DFT (PBE) gives SnTeO<sub>4</sub> (Cmmm, orthorhombic) a calculated direct band gap of 1.743 eV.
DFT (PBE) predicts that HfO2 (P42/nmc) (-3% biaxial strain in the (001) plane, other dimensions held) has a calculated band gap of 4.53 eV. In experiments on unstrained HfO2 (phase not stated), the band gap is 5.8 eV (approximate value).
DFT (PBE) gives ordered PtGe<sub>0.25</sub>Si<sub>0.75</sub> (Pm, monoclinic) a ⟨d⟩ from the Pt site to its 10 NNs of 2.718 angstrom.
PBE+D3(BJ) gives ordered Mo<sub>0.75</sub>W<sub>0.25</sub>S<sub>2</sub> (Imm2, orthorhombic) (+1.5% uniaxial strain along [001]) a mean atomic volume of 17.5 A^3/atom.
DFT (PBE) predicts that Ti<sub>2</sub>Pt<sub>2</sub>SiGe (P-4m2, tetragonal) (-0.8% biaxial strain in the (001) plane) has a m<sub>h</sub>* (harmonic average over directions) of 0.692 mₑ, a strain-induced change in total energy of 1.365 meV/atom and a ⟨σ<sub>∥</sub>⟩ (tension positive) of -1.496 GPa.
hybrid DFT (HSE06) gives Pb<sub>4</sub>SnS<sub>5</sub> (I4/mmm, tetragonal) (at 4 GPa) a calculated band gap of 0.24 eV. Experiment gives Pb0.8Sn0.2S (alloy, Pnma) at ambient pressure a band gap of 1.22 eV (295 K, diffuse reflectance).
PBE+D3 gives a nanosheet of Bi<sub>2</sub>STe<sub>2</sub> (remark: doubtful) an ionization potential of 6.17 eV.
DFT (LDA) gives HfW<sub>3</sub>S<sub>4</sub>O<sub>4</sub> (Cmmm, orthorhombic) a calculated band gap of 0.00 eV.